Calculated properties

PBEsol gives a two-dimensional structure of B2NAs an IP of 5.19 eV.
HSE06 gives La8Sb3As2S3 (space group C2/m, #12) (-0.5% uniaxial strain along [001]) a volume per atom of 30.0 Å³ per atom.
r2SCAN gives Al2NiAg2Ru3 (space group P4/mmm, #123) (on the lattice of Ru3Ir2NiAl2) (remark: doubtful: the run may have ended in a false, metastable or unconverged electronic or spin state) a net magnetization of 0.28 Bohr magnetons per atom.
LDA gives Zn2MgCa3N2P2 (space group Pm, #6) a CBM effective mass of 0.70 m₀.
r2SCAN gives LiHf2Cl6 (space group P-31m) (at 1.5 GPa) a volume per atom of 20.8 Å³ per atom.
PBEsol predicts that MgCd3SSe3 (space group P3m1, #156) has an elastic-constant Debye temperature TD of 198.2 K.
BLYP gives Ta2PdSb3 (space group P-4m2) a D(E) averaged from about 0.2 eV below to about 0.2 eV above EF of 0.712 states/eV per atom, a Hill shear modulus of 44.18 GPa, a Young's modulus E in the Hill approximation of 116.8 GPa, an elastic constant C11 of 145.1 GPa, an elastic constant C12 of 90.05 GPa and an elastic constant C13 of 82.89 GPa.
SG4 predicts that Li4RbCsAs2 (space group Pmm2, #25) has a volume per atom of 25.4 Å³ per atom.
TPSSh predicts that Hg4Mg2SSe5 (space group P3m1, #156) has a theoretical E_gap of 0.35 eV.
PBEsol predicts that AuNiNb6 (space group Pm-3, #200) has a Voigt-Reuss-Hill Poisson ratio ν_VRH of 0.321, a vL (polycrystal) of 5.505 km s⁻¹, a transverse sound velocity vt of the polycrystalline aggregate of 2.829 km s⁻¹ and an elastic-constant Debye temperature TD of 369.4 K.
HSEsol gives Al5Co6Ti (space group Cmmm, #65) a D(E) averaged from about 0.4 eV below to about 0.4 eV above EF of 0.377 states/eV per atom.
r2SCAN gives RuNdBa2O6 (space group Fm-3m, #225) (remark: doubtful: the cell isn't fully relaxed) a D(E) averaged from about 0.2 eV below to about 0.2 eV above EF of 0.759 states/eV per atom, a spin polarization around the Fermi energy of 64.23 % and a max. atomic spin moment ms of 2.601 μB. As measured, RuNdBa2O6 (P21/c) has an ordered moment of 2.3 μB (powder, for Nd, 7 K, neutron diffraction).